BiSbS3, two-dimensional (2D) nanosheet, strained +0.8% along both in-plane axes; PET-OMat-S (machine-learned potential); lowest optical phonon at the zone centre (negative if imaginary) 40.52 cm⁻¹
Pb5OS4 [I4/mmm]; MACE-MPA-0 (machine-learned potential); shear modulus (Hill average) 21.66 GPa; Young's modulus (Hill average) 56.48 GPa; elastic constant C11 83.17 GPa; elastic constant C12 52.07 GPa; elastic constant C13 17.68 GPa; elastic constant C33 93.21 GPa
MnFeCo3Ni3 [P-4m2, #115], (001) plane strained biaxially by +2%; DFT-PBE; net magnetic moment 1.51 μB per atom
YZnGaO4 [R3m], -1.6% biaxial strain in the (10-10) plane; DFT-PBE; energy relative to the unstrained cell 4.442 meV/atom; mean in-plane stress, positive in tension -3.529 GPa
Ga5AlN6 [P3m1], -3.6% biaxial strain in the (10-10) plane, other dimensions held; HSE06@PBE; calculated smallest direct gap 3.726 eV
Rb2CuMnF6 [Fm-3m, #225]; PBE+U; lattice constant a 8.440 Å
Zn4SSe2Te [C2/m, #12]; DFT-PBEsol; density of states within about 0.2 eV of the Fermi level 0.170 states/eV per atom
TiCoGe [P-62m, #189], (0001) plane strained biaxially by +0.8%; DFT-PBEsol; strain normal to the (0001) plane -0.931 %
CoNiCu2 [Imm2, #44]; DFT-PBEsol; volume 10.9 Å³ per atom
Li4Nb3Mn3Te2O16 [Cm], +2.4% uniaxial strain along [010], other dimensions held; DFT-r2SCAN (remark: not the ground state; doubtful); hole mass (harmonic mean over directions) 5.625 m_e
wurtzite CdTe [P63mc]; PET-OMat-S (machine-learned potential); volume 36.4 Å³ per atom [expt.: CdTe (F-43m): volume 34.01 Å³/atom (diffraction)]
Ti2CSi [R-3m, #166], (0001) plane strained biaxially by -1.6%; DFT-PBE; density of states within about 0.2 eV of the Fermi level 0.458 states/eV per atom; mean Fermi velocity 4.038 10⁵ m/s